Computed values

| Compound | Space group | Case | Method | Remark | Result | experiment |
|---|---|---|---|---|---|---|
| FePI | Pmn2₁ | Cuᵢ⁰, 24-atom cell | GGA-PBEsol | - | maximum host-atom displacement 0.251 Å | - |
| Cu₃TaSe₃S | R3m | - | GGA-PBE | - | E_form -0.5 eV/atom | - |
| PdNiGe2 | Pmc21 | (010) surface, 11.9 Å film | r²SCAN | - | density of states within about 0.2 eV of the Fermi energy 0.420 states/eV per atom | - |
| LiAlO₂ (001) surface | P4₁2₁2 | 11.0 Å film | LDA | - | IP 6.6 eV | - |
| CoNiGe₂Si₂ (11-20) surface | R-3m | 7.7 Å film | GGA-PBEsol | - | density of states within about 0.2 eV of the Fermi energy 0.434 states/eV per atom | - |
| Mg₄SnSiO₈ | F-43m | - | LDA | - | E_form -2.7 eV/atom | - |
| InGa₅N₆ (10-10) surface | P31m | 14.6 Å film | GGA-PBEsol | - | surface energy γ 1.8 J m-2 | - |
| VNbO4 | Imm2 | - | r²SCAN | - | maximum local spin moment 1.276 μ_B | - |
| Si₄CGe₃ | Cm | - | LDA | - | smallest interatomic separation 1.895 Å | - |
| Li₂CuP | P6₃/mmc | - | GGA-PBEsol | - | density of states within about 0.4 eV of the Fermi energy 0.084 states/eV per atom | - |
| CdMgSSe | R3m | S(Se)⁰, 28-atom cell, from the pure elements | GGA-PBE | - | formation energy E_f -0.2 eV | - |
| Cu2TlTe2 | I4/mmm | neutral Tl-on-Te antisite, 25-atom cell | rSCAN | - | density of states within about 0.4 eV of the Fermi energy 0.371 states/eV per atom | - |
| K₂Ag₂SeTe | P4mm | V(K)⁰ (next to 4 Ag, 4 Se and 1 Te), 24-atom cell | GGA-PBEsol | - | mean outward relaxation of the nearest neighbours around the defect -0.064 Å; maximum host-atom displacement 0.179 Å | - |
| BiSbSe₃ | R3m | two-dimensional (2D) nanosheet, 2 layers | HSE06 | doubtful | IP 5.6 eV | - |
| CoFe | Pm-3m | V(Fe)⁰, 32-atom cell | GGA-PBEsol | - | mean outward relaxation of the nearest neighbours around the defect -0.022 Å; maximum host-atom displacement 0.024 Å | - |
| AgReO4 | I41/a | (001) surface, 11.3 Å film | HSE06@PBE | - | conduction band minimum below the vacuum level 4.7 eV | - |
| orthorhombic GeSe | - | two-dimensional (2D) nanosheet, 2 layers | rev-vdW-DF2 | - | IP 4.7 eV | GeSe (orthorhombic (GeS-type, Pnma)): ionisation energy 5.47 eV (photoemission) |
| Sc₂Se₂Te | R3m | P(Se) (3-fold site), under -1% of biaxial strain in the (0001) plane, 12.5% P | PBE+D3(BJ) | - | calculated energy gap between occupied and unoccupied states 0.000 eV | - |
| MgZnSSe | R3m | (11-20) surface, 4.0 Å film | GGA-PBEsol | - | calculated direct gap Eg,dir 2.724 eV | - |
| CuPt-ordered InGaSb2 | R3m | (11-20) surface, 4.5 Å film | GGA-PBEsol | - | average nearest-neighbour interatomic distance 2.658 Å; separation of the film's two opposite outermost atomic planes 3.042 Å; smallest interatomic separation 2.605 Å | - |
| InTe | - | film, in (110) orientation,, about 13 Å thick, with Ga for the outermost In | GGA-PBEsol | - | density of states within about 0.2 eV of the Fermi energy 0.461 states/eV per atom | - |
| CdBe₄S₃Se₂ | Cm | V(Be)⁰ (site 2 of 4), 30-atom cell, from the pure elements | SCAN | doubtful: it includes the strain energy of another functional's geometry | formation energy E_f 4.1 eV | - |
| Nb₂Mn (0001) surface | P-3m1 | 8.5 Å film | GGA-PBEsol | doubtful | work function φ 3.2 eV | - |
| CdAl7 | P2/m | - | optB88-vdW | - | density of states within about 0.4 eV of the Fermi energy 0.412 states/eV per atom | - |